Calculated properties

With DFT (PBEsol), we obtain for AuCu3-type YSn3 in Pm-3m (remark: without LO-TO splitting) a highest Γ-point phonon frequency of 152 cm-1. Calculations on MoSiC2 in No. 156 (biaxial ε∥ = +1%, (10-10) plane) with WC (remark: doubtful: the average over energy may be far from the value at the Fermi level itself, and can even change the other way) yield a D(E) averaged from about 0.2 eV below to about 0.2 eV above EF of 0.316 states/eV per atom. Calculations on SnCd2Se2Te in P-3m1 with SevenNet-l3i5 (machine-learned potential) yield an elastic constant C44 of 23.63 GPa, a Poisson's ratio (Hill) of 0.334, a longitudinal wave velocity of the polycrystalline aggregate of 3.487 km s⁻¹, an isotropic aggregate VS of 1.741 km s⁻¹ and a θD from elastic constants of 194.3 K. Calculations on Chevrel-phase Mo6NaSe8 (biaxial ε∥ = +3%, (10-10) plane) with LAK yield a D(E) averaged from about 0.4 eV below to about 0.4 eV above EF of 0.461 states/eV per atom. With DFT (PBE), we obtain for InCd in No. 221 a mean atomic volume of 25.9 Å³/atom. Calculations on PtFeB2 in No. 38 with DFT (PBE) yield a ΔEf of -0.10 eV/atom. With B3LYP, we obtain for titania(B) (uniaxial [010] strain of +3.6%) a calculated direct gap Eg,dir of 4.614 eV. In the lab, unstrained TiO2 (anatase, I41/amd) shows a smallest direct gap of 3.98 eV (experiment quoted from earlier work). Calculations on In2Al3As5 in C2 with SevenNet-l3i5+D3(BJ) (machine-learned potential) yield a wavenumber of the lowest-lying optical phonon at the Brillouin zone centre (negative if imaginary) of 66.38 cm-1. Calculations on Hg2Cu2N in No. 123 with LAK (remark: doubtful: it includes the strain energy of another functional's geometry) yield a ΔEf of 0.50 eV/atom. Calculations on B2 RuAl in No. 221 with MACE-MPA-0 (machine-learned potential) yield a mean atomic volume of 13.6 Å³/atom. As measured, it has a volume of 13.39 Å³/atom (diffraction). With DFT (PBEsol), we obtain for NiFe in No. 166 a magnetic moment of 1.53 μB per atom. When Fe0.5Ni0.5 (alloy, Fm-3m) is measured, the saturation moment per atom is 1.69 μB (experimental value quoted from Swartzendruber et al.). With PBE+U, we obtain for CoCu4O3 in No. 46 a magnetic moment of 0.38 μB per atom. With revPBE, we obtain for TiNb2TaN4 in No. 160 (lattice parameters set to TaNb2VN4 values) a D(E) averaged from about 0.2 eV below to about 0.2 eV above EF of 0.447 states/eV per atom. With modified Tersoff (force field), we obtain for hexagonal diamond elemental silicon in No. 194 (under uniaxial strain of +2.4% in the [0001] direction, other dimensions fixed) a wavenumber of the lowest-lying optical phonon at the Brillouin zone centre (negative if imaginary) of 204.7 cm-1. Calculations on MoWSe2Te2 in No. 187 (biaxial ε∥ = +1.5%, (0001) plane) with PBE+D3(BJ) yield a strain energy per atom of 5.538 meV atom⁻¹ and a mean in-plane stress σ∥ (positive = tensile) of 2.716 GPa. Calculations on VHfO4 in No. 123 with DFT (PBEsol) yield a ΔEf of -2.82 eV/atom.